First-principles data

With HSE06@PBE, we obtain for rhombohedral Sn4S5Se3 (space group R3m) (+0.8% biaxial strain parallel to (0001)) a calculated band gap of 1.3 eV. Measurements on unstrained SnS1.25Se0.75 (alloy, P-3m1) find an optical gap of 1.71 eV (300 K, piezoreflectance). With PBEsol, we obtain for monoclinic tantalum vanadium molybdenum oxide (TaVMoO8) (space group Cm) (pressure: 2.5 GPa) a hole mass (harmonic mean over directions) of 2.204 m_e. With CHGNet 0.3.0 (machine-learned potential), we obtain for monoclinic tantalum niobium nitride (TaNbN2) (space group C2/m) (under uniaxial strain of -2.4% in the [100] direction) an energy relative to the unstrained cell of 1.291 meV/atom and a uniaxial stress, positive in tension of -1.570 GPa. Calculations on L12 TiPt3 with r2SCAN (remark: doubtful) yield a density of states within about 0.2 eV of the Fermi level of 0.321 states/eV per atom. Calculations on CoRuSi4 (space group P4/mmm) with SevenNet-0 (machine-learned potential) yield a formation energy of -0.4 eV/atom. With HSE06@PBE, we obtain for monoclinic WSSe (space group Cm) a calculated smallest direct gap of 1.902 eV. In experiments on WSSe (alloy, P63/mmc), the optical gap is 1.77 eV (1 layer, micro-photoluminescence peak). With PET-OMat-S+D3(BJ) (machine-learned potential), we obtain for orthorhombic tungsten molybdenum sulfide (W3MoS8) (space group Imm2) (+2% biaxial strain parallel to (010)) a volume of 18 Å³/atom. Calculations on monoclinic SiGe2N4 (space group P21/m) (+1% biaxial strain parallel to (010)) with PBEsol yield a calculated band gap of 2.7 eV. Calculations on antiperovskite Sr3SnO (under uniaxial strain of -3% in the [110] direction) with PBE yield a volume of 27 Å³/atom. Calculations on Al2SbAs (space group F-43m) with HSE06@PBE yield a calculated band gap of 1.1 eV. Calculations on Zr3Ti2N5 (space group C2/m) with PBE yield a lattice constant a of 9.973 Å, a lattice constant b of 4.486 Å, a lattice constant c of 7.060 Å, a density of 6.513 g/cm³, a mean distance to the nearest neighbour of 2.187 Å and a β of the conventional cell of 134.8 °. Calculations on monoclinic Bi2Sb2SeTe5 (space group Cm) with RPBE+D3 (remark: doubtful: it includes the strain energy of another functional's geometry) yield a formation energy of -0.2 eV/atom.